Crystal; Space group; Case; experiment; Method; Mean atomic volume [Å³ per atom]
β-GaS; P63/mmc; -; volume = 21.57 Å³/atom (diffraction); PET-OMAD-S+D3(BJ) (machine-learned potential); 20
InScY2N4; P2/m; (001)-plane biaxial strain: -0.8%; -; LDA; 13